Computed values

Compound; Symmetry; Case; Theory; Remark; Result; experiment
Hf₃NbO₈; #38; -; PBE; -; V/N 11 Å^3/atom; -
BaCaTiO₄; #107; -0.8% biaxial strain in the (100) plane; MACE-MPA-0 (machine-learned potential); -; V/N 14 Å^3/atom; -
LaRhGe₃; #107; -; MACE-MPA-0 (machine-learned potential); -; V/N 20 Å^3/atom; -
ordered Ta₀.₅Nb₀.₅Sb; #44; -; PET-MAD-S 1.6+D3(BJ) (machine-learned potential); -; lowest Γ-point phonon frequency excluding acoustic modes (imaginary reported as negative) 103.8 cm-1; -
Ca₃Cu₂O₄Cl₂; #139; +2.4% uniaxial strain along [001]; r²SCAN; -; mean lateral strain ε_lat -0.217 %; -
cubic HfO2; Fm-3m; -; mBJ; -; computed E_gap 5.8 eV; HfO2 (phase not stated): band gap = 5.5 eV (bulk)
WReO₆; -; nanosheet, on the lattice of WMoO6; PBE; -; computed E_gap 0.0 eV; -
Zn2SSe; Ima2; -; PBE; -; formation enthalpy -0.7 eV/atom; -
Cu2Sb-type manganese aluminum germanide; #129; -; SCAN; -; "near-Fermi-level density of states (DOS, window half-width ≈ 0.2 eV) 0.343 states/eV per atom; spin polarisation in the vicinity of the Fermi level 25.78 %; highest spin magnetic moment among all atomic sites 2.247 μ_B"; ordered moment = 1.4 μB (powder, for Mn, neutron diffraction)
NdLa; R-3m; -; PBEsol; -; "near-Fermi-level density of states (DOS, window half-width ≈ 0.2 eV) 7.862 states/eV per atom; Fermi velocity averaged over the Fermi surface 0.695 10⁵ m/s; spin polarisation in the vicinity of the Fermi level 82.69 %; highest spin magnetic moment among all atomic sites 3.518 μ_B"; -
Sc5AlN6; C2/m; +2% biaxial strain in the (001) plane; PBE; -; "energy difference ΔE with respect to the unstrained lattice 12.28 meV/atom; average of the two in-plane principal stresses (tension taken as positive) 8.823 GPa"; -
ordered W₀.₇₅Mo₀.₂₅O₃; #38; -1% uniaxial strain along [100]; PBEsol; -; "longest O–X distance (X = first-shell neighbor) 1.898 Å; mean lateral strain ε_lat 0.385 %"; -
indium(II) telluride; -; nanosheet, +1% uniaxial strain in its plane, at right angles to a shortest lattice vector; LDA; -; computed E_gap 1.2 eV; -
In₂AlNAs₂; #156; -; PET-MAD-S 1.6 (machine-learned potential); -; formation enthalpy -0.3 eV/atom; -
In₅GaN₆; #8; -; LDA; -; computed E_gap 0.0 eV; -
Ag₃Cu₂Cl₅; #12; -2% biaxial strain in the (010) plane; PBE+U; -; computed E_gap 1.2 eV; -
PbCdF4; P4/mmm; +1.5% uniaxial strain along [110]; PBE; -; electron effective mass m* 0.50 m0; -
lead zirconate titanate 50/50; #25; -0.75% biaxial strain in the (100) plane; PBE; doubtful; direction-averaged hole mass m_h (harmonic mean) 0.572 m0; -
MnSnCl₆; #146; -; rev-vdW-DF2; -; electron effective mass m* 1.13 m0; -
rutile TiO2; P42/mnm; +1.5% biaxial strain in the (001) plane; PBE; -; strain perpendicular to the (001) plane -0.860 %; -
Ge₃ZrPtS₇; #107; -; MACE-MPA-0 (machine-learned potential); -; lowest Γ-point phonon frequency excluding acoustic modes (imaginary reported as negative) -147.1 cm-1; -
lanthanum silver oxysulfide; #156; -; PBE; -; "a-axis lattice constant 4.201 Å; unit-cell edge length c 5.869 Å; density ρ 5.457 g/cm^3; mean distance to the closest neighbouring atom 2.426 Å; shortest Ag–neighbor distance in the first coordination shell 2.426 Å; longest Ag–X distance (X = first-shell neighbor) 2.426 Å"; LaAgOS (P4/nmm): density = 6.3 g/cm³ (directly measured, not from X-ray cell, measured density)
Ti₄VCN₄; #160; +1.5% biaxial strain in the (0001) plane; SevenNet-l3i5 (machine-learned potential); -; V/N 10 Å^3/atom; -
AlB₂P₂Sb; #156; at 10 GPa; PET-OMat-S+D3(BJ) (machine-learned potential); -; lowest Γ-point phonon frequency excluding acoustic modes (imaginary reported as negative) 97.70 cm-1; -